Calculated properties

Ba3Si2 in P43212, No. 96
functional: LDA
mean atomic volume: 31.4 Å^3/atom

Zr3Si3N8 in R3
functional: PBE
theoretical density: 4.640 g/cm3
⟨d_NN⟩: 1.816 Å
cell parameter a: 9.293 Å
c-axis length: 6.746 Å
average of the 4 shortest interatomic distances from the Zr site: 2.104 Å

NaMgBO3 in C2/c, No. 15
functional: PBEsol
mean atomic volume: 10.0 Å^3/atom
measured: volume 10.02 Å³/atom (295 K, diffraction)

Pb3SnTi2O9 in P4mm, No. 99
functional: PBE
direction-averaged hole mass m_h (harmonic mean): 0.709 m0

TiTaGeSi3 in C2, -2.4% biaxial strain in the (100) plane
functional: PBE
cell parameter a: 4.875 Å
cell parameter along the b axis: 8.230 Å
c-axis length: 4.854 Å
theoretical density: 7.452 g/cm3
⟨d_NN⟩: 2.537 Å
shortest Si–neighbor distance in the first coordination shell: 2.499 Å

ordered Hf0.5Zr0.5O2 in P-4m2, No. 115, +1.5% equibiaxial strain in (001), other strain components zero
functional: PBE0@PBE
theoretical energy gap: 6.77 eV

ordered Sc0.5Al0.5N in P4/mmm, No. 123, +1.6% equibiaxial strain in (110), other strain components zero
functional: LDA
theoretical energy gap: 0.53 eV

fcc nickel
functional: PBE
electronic DOS in a window of about ±0.2 eV centered on the Fermi energy: 1.589 states/eV per atom
mean Fermi velocity ⟨v_F⟩: 2.949 10⁵ m/s
spin polarization ratio near the Fermi energy: -78.74 %
max. atomic spin moment m_s: 0.676 μB
measured: ordered moment 0.6 μB (fcc, for Ni, 0 K, neutron diffraction)

NbPI in P-6m2, No. 187
functional: rev-vdW-DF2
formation energy from the elements: -0.31 eV atom⁻¹

H4NF in P63mc, +6.75% shear strain between [1-100] and [0001]
functional: vdW-DF-cx
energy relative to the unstrained structure: 0.660 meV per atom
shear component of the stress tensor: 0.316 GPa

Ga3P2Sb in P3m1
functional: PBE+D3(BJ)
formation energy from the elements: -0.23 eV atom⁻¹

cubic antiperovskite Na3OCl, +2% equibiaxial strain in (001), other strain components zero
functional: r²SCAN
theoretical energy gap: 2.60 eV

PbFe2SnO6 in Fm-3m
functional: PBEsol
theoretical energy gap: 0.00 eV

As4SSe3I4 in Pm, No. 6
functional: PBE+D3(BJ)
CBM effective mass: 0.24 m0

WAl3N4 in P-6m2, No. 187
functional: MS2
mean atomic volume: 8.9 Å^3/atom

ordered Zr0.25Hf0.75O2 in C222, No. 21
functional: PBE
remark: doubtful
direction-averaged hole mass m_h (harmonic mean): 1.097 m0

ordered In0.4Ga0.6Sb in Imm2, No. 44, -1.2% strain applied along the [100] axis
functional: PBEsol
mean atomic volume: 30.7 Å^3/atom

Sr2TiSnO6 in P4mm
functional: GW (G₀W₀@PBEsol)
theoretical energy gap: 5.17 eV

BiPb2TaO6 in Fm-3m, No. 225
functional: LDA
min. optical phonon freq. at Γ (imag. as negative): -228.3 cm^-1

NbOS in Cmmm, No. 65, at p = 3 GPa
functional: PBE
cell parameter a: 6.741 Å
cell parameter along the b axis: 8.569 Å
c-axis length: 3.190 Å
theoretical density: 5.082 g/cm3
⟨d_NN⟩: 2.180 Å
shortest O–neighbor distance in the first coordination shell: 2.043 Å

Cu2InGaO4 in P-3m1
functional: PBEsol
mean atomic volume: 12.2 Å^3/atom

AlInN2 in P4/mmm
functional: PET-OMAD-S (machine-learned potential)
min. optical phonon freq. at Γ (imag. as negative): -104.0 cm^-1

spinel cadmium chromium sulfide
functional: HSEsol
theoretical energy gap: 1.55 eV
measured: optical gap 1.57 eV (spinel, optical measurements)

Mg4HfN4 in P-43m, No. 215
functional: PBEsol
direction-averaged hole mass m_h (harmonic mean): 1.216 m0
G_VRH: 75.04 GPa
VRH Young's modulus: 190.4 GPa
stiffness matrix element C11: 244.1 GPa
stiffness matrix element C12: 83.95 GPa

SrSnO3 in R-3, on the lattice of CdSnO3
functional: PBEsol
CBM effective mass: 0.35 m0

hexagonal close-packed technetium
functional: r²SCAN
ρ_0λ along c: 3.868 10⁻¹⁶ Ω m²

HfTiAs2Br2, sheet
functional: PBE
cell parameter a: 3.719 Å
cell parameter along the b axis: 6.440 Å
⟨d_NN⟩: 2.610 Å
thickness between the outermost atoms: 3.251 Å
shortest Hf–neighbor distance in the first coordination shell: 2.602 Å
d_max from Hf to its first coordination shell: 2.830 Å

Ni3AgAl4 in Cmmm, No. 65, (001) biaxial strain, ε = +0.75%
functional: CHGNet 0.3.0 (machine-learned potential)
mean atomic volume: 13.2 Å^3/atom

In3Al2As4Bi in R3m, No. 160
functional: PBE
mean atomic volume: 28.9 Å^3/atom

Fe3CoPtNi in P3m1, No. 156, (0001) biaxial strain, ε = -1.5%
functional: r²SCAN
electronic DOS in a window of about ±0.2 eV centered on the Fermi energy: 0.576 states/eV per atom
spin polarization ratio near the Fermi energy: -59.86 %
max. atomic spin moment m_s: 2.840 μB

La3AgAu2O6 in C2/m, No. 12
functional: PBEsol
mean atomic volume: 18.9 Å^3/atom

GaBP2 in P3m1, No. 156
functional: MS2
theoretical energy gap: 0.77 eV